Calculated properties

Compound, Symmetry, System, Functional, Remark, Result, observed
Cu2InAlTe4, I-4, -, PBE+D3, -, lowest ω_opt(Γ) (< 0 if imaginary) 24.26 1/cm, -
Ge3Sn3N8, R-3m, "+2% biaxial strain in the (11-20) plane, other dimensions held", DFT-PBEsol, -, energy difference ΔE with respect to the unstrained lattice 13.07 meV atom⁻¹; average in-plane stress (tensile positive) 8.967 GPa, -
MgZnSi2O6, R3, -, DFT-PBEsol, -, volume 8.9 Å^3/atom, -
PbAsSe, -, sheet, HSE06@PBE, -, calculated bandgap 1.32 eV, -
BaSrNb2O6, "P4/mmm, No. 123", in the BaSrRu2O6 lattice, DFT-PBE, -, mean nearest-neighbor separation 2.161 angstrom; avg. NN distance at the Nb site (6 neighbors) 2.005 angstrom, -
Cd4SeTe3, "P-4m2, No. 115", -, PBEsol+D3(BJ), doubtful: it includes the strain energy of another functional's geometry, ΔEf -0.31 eV/atom, -
cubic RuSe2, -, -, PBE+D3(BJ), -, bulk modulus K 153 GPa, -
wurtzite AlN, "P63mc, No. 186", -, DFT-PBEsol, -, bulk modulus K 202 GPa, bulk modulus 207.9 GPa (wurtzite)
InGa3Al2P6, Cm, -, GFN1-xTB (tight binding), -, lowest ω_opt(Γ) (< 0 if imaginary) 49.97 1/cm, -
rock-salt InN, "Fm-3m, No. 225", -, RPBE, -, arithmetic mean of the Voigt and Reuss shear moduli 89.98 GPa; Hill-averaged Young's modulus 224.7 GPa; elastic stiffness constant C11 231.8 GPa; elastic stiffness constant C12 107.3 GPa; elastic stiffness constant C44 115.2 GPa; isotropic Poisson ratio (VRH) 0.248, -
Ge2Sb2Te5, "Cm, No. 8", +1.2% uniaxial deformation along [001], PET-OMat-S (machine-learned potential), -, energy difference ΔE with respect to the unstrained lattice 0.714 meV atom⁻¹; applied uniaxial stress (σ > 0 for tension) 0.567 GPa, -
YCrAl3, "Pnma, No. 62", -, DFT-PBE, -, maximum local spin moment 2.310 Bohr magnetons, -
Fe7Co5Ni2, "P2/m, No. 10", "biaxial ε∥ = -1%, (001) plane", DFT-PBEsol, -, density of states within about 0.4 eV of the Fermi energy 1.008 states/eV per atom; spin polarization near EF -69.47 %; maximum local spin moment 2.688 Bohr magnetons; energy difference ΔE with respect to the unstrained lattice 1.879 meV atom⁻¹; average in-plane stress (tensile positive) -2.444 GPa, -
zinc-blende GaP, -, shear strain of +1.5% between the [110] and [001] directions, PBEsol+D3(BJ), -, lowest ω_opt(Γ) (< 0 if imaginary) 374.6 1/cm, -
GaAl3O6, "Cm, No. 8", -1% uniaxial deformation along [100], DFT-PBE, -, volume 10.0 Å^3/atom, -
CdMnSe2, "Cm, No. 8", -, rev-vdW-DF2+U, -, maximum local spin moment 4.501 Bohr magnetons, -
WP, "Fm-3m, No. 225", -, DFT-PBE, -, ΔEf 0.40 eV/atom, -
TaIrO4, "Pmmm, No. 47", -, PET-OMat-S (machine-learned potential), -, bulk modulus K 244 GPa, -
V3B4, "Immm, No. 71", "biaxial ε∥ = +1.6%, (001) plane", DFT-PBEsol, -, lattice constant a 3.013 angstrom; lattice parameter b 3.063 angstrom; c lattice constant 13.07 angstrom; density ρ 5.399 g/cc; mean nearest-neighbor separation 1.958 angstrom; minimum first-shell distance around B 1.722 angstrom, "V3B4 (Immm): a = 2.982, b = 3.06, c = 13.225 Å (295 K, diffraction, on the paper's own axes); unstrained V3B4 (orthorhombic, Immm): density 5.43 g/cm³ (theoretical density)"
Heusler Ni2MnSn, Fm-3m, -, BLYP, -, density of states within about 0.2 eV of the Fermi energy 0.652 states/eV per atom; Fermi velocity averaged over the Fermi surface 4.389 10⁵ m/s; spin polarization near EF -29.60 %; maximum local spin moment 3.549 Bohr magnetons, -
Ge6SiC3, R3m, -, PET-OMAD-S (machine-learned potential), doubtful: it includes the strain energy of another functional's geometry, ΔEf 0.37 eV/atom, -
MgHg3ZnTe5, "Imm2, No. 44", "biaxial ε∥ = -1.5%, (100) plane", DFT-PBEsol, -, lattice constant a 4.607 angstrom; lattice parameter b 4.476 angstrom; c lattice constant 31.44 angstrom; density ρ 6.811 g/cc; mean nearest-neighbor separation 2.742 angstrom; minimum first-shell distance around Zn 2.644 angstrom, -
HgTe, "P3221, No. 154", "biaxial ε∥ = +1.5%, (0001) plane", DFT-PBE, -, volume 33.8 Å^3/atom, unstrained HgTe (F-43m): volume 33.70 Å³/atom (diffraction)
In2ScAlO4, P-3m1, -, DFT-PBE, -, calculated bandgap 0.00 eV, -